At the r2SCAN+rVV10 with HSE06 band edges level, ZnAl2O4 (100)/K2PtS2 (011) (remark: this method missed its lab check) shows a valence band offset (ZnAl2O4 relative to K2PtS2) of -2.92 eV and a conduction band offset (ZnAl2O4 relative to K2PtS2) of 0.73 eV. According to r2SCAN, rhombohedral ordered Mg0.5Zn0.5S (R3m) has a hole polaron effective mass of 1.4 m0. In the lab, V2O3 (R-3c) shows a volume of 9.91 Å³/atom (diffraction). At the LDA level, corundum-type vanadium sesquioxide shows a cell volume per atom of 8.9 Å³ per atom. According to r2SCAN, tetragonal AuAgCuMg (P4/nmm) has an Au NQCC (absolute value) of 135 MHz and a maximum gold nuclear quadrupole resonance (NQR) frequency of 67.5 MHz. According to r2SCAN+rVV10, La2BiO2 (103) grown on TaP (001) (remark: the work of separation and contact potential missed their lab checks) has a work per unit area to separate the interface into two free surfaces of 0.86 J/m2 and a Φ(La2BiO2) − Φ(TaP) of -0.82 eV. According to r2SCAN, hexagonal GaFeNd3S7 (P63) has a fastest spin-wave speed of 16 km/s. According to r2SCAN, hexagonal strontium sulfate (P6422) (evaluated at temperature T = 300 K) has a κ-weighted median phonon group velocity for transport along the most conductive direction of 2.3 km/s. According to HSE06 with spin–orbit coupling, holes in BaSr2Te3 (P-3m1) has a maximum power factor per unit relaxation time (PF/τ) at 900 K of 26 ×10¹⁰ W/(m K² s). According to r2SCAN, tetragonal AgPt2Pd3 (P4/mmm) has an electric field gradient (EFG) Vzz at platinum nuclei of -1.79 ×10²¹ V/m² and an electric field gradient asymmetry η at the platinum nucleus of 0.00. At the r2SCAN with spin–orbit coupling level, Sc2Co3Cu (R-3m) shows a MCA constant of 0.083 MJ/m³, a magnetocrystalline anisotropy energy of 0.015 meV per magnetic atom, a μ₀H_a of 0.45 T, a magnetic hardness parameter κ of 0.69 and a theoretical maximum energy product of 43 kJ/m³. According to r2SCAN, rhombohedral NaSr3Be3B3O9F4 (R3m) has a square root of the per-axis mean-square displacement (MSD) of Na at 0 K of 0.070 Å, a square root of the per-axis mean-square displacement (MSD) of Sr at 0 K of 0.042 Å, a square root of the per-axis mean-square displacement (MSD) of Be at 0 K of 0.059 Å, a square root of the per-axis mean-square displacement (MSD) of B at 0 K of 0.054 Å, a square root of the per-axis mean-square displacement (MSD) of O at 0 K of 0.060 Å and a square root of the per-axis mean-square displacement (MSD) of F at 0 K of 0.062 Å. According to r2SCAN with spin–orbit coupling, monoclinic Ni4MnNb (C2/m) has a Mn orbital magnetic moment (spin quantization axis along [0.08 0 1]) of 0.015 μ_B and a Mn orbital moment for magnetization along the b axis of 0.018 μ_B.